DFT results

GaN3Sc2(100) in Cmc2_1, 10.7 Å thin film by HSE06 -> electron affinity 1.57 eV
monoclinic InSe in C2/m, sheet, 1 layer by PBE+D3 -> electron affinity 3.73 eV; vs expt.: InSe (layered, R3m): electron affinity 4.45 eV (few layers)
ordered Hf0.5Zr0.5Se2(100) in I-4m2, 7.9 Å thin film by PBEsol -> electron affinity 5.06 eV
HfSiC2 in P3m1, (11-20) surface, 8.3 Å film by LDA -> electron affinity 2.90 eV
SeTe8(100) in C2, 14.8 Å thin film by PBEsol -> electron affinity 4.25 eV
β-Ga2Se3(010) in Cc, 6.0 Å thin film by PBE -> electron affinity 4.15 eV
CNb2O2Se(100) in P2_1, 16.3 Å thin film by HSE06@PBE -> electron affinity 5.40 eV
Si5Sn(010) in Imm2, slab thickness 17.8 Å, H-passivated by PBE -> electron affinity 3.73 eV
BiCuOSe(100) in P4/nmm, 7.9 Å thin film by PBE -> electron affinity 3.77 eV
Mo2Se2TeS, sheet by optB88-vdW -> electron affinity 4.99 eV
gamma-AlLiO2(001), 6.3 Å thin film by PW91 -> electron affinity 2.58 eV
Bi2SbScTe6, Ga-on-Bi substitution (Ga_Bi) (site 2 of 2) in a sheet, substitution level 1/4 by PBEsol (remark: doubtful) -> electron affinity 4.37 eV
zinc blende BP(110), 11.2 Å thin film by PBEsol -> electron affinity 5.40 eV
BiInSe3 in C2/m, sheet, 2 layers by PBE+D3(BJ) -> electron affinity 5.13 eV
BiSb3Se4Te2 in Pm, sheet, 1 layer by PBE+D3(BJ) -> electron affinity 4.64 eV
AlN3ScY(11-20) in P3m1, 9.5 Å thin film by r2SCAN -> electron affinity 1.90 eV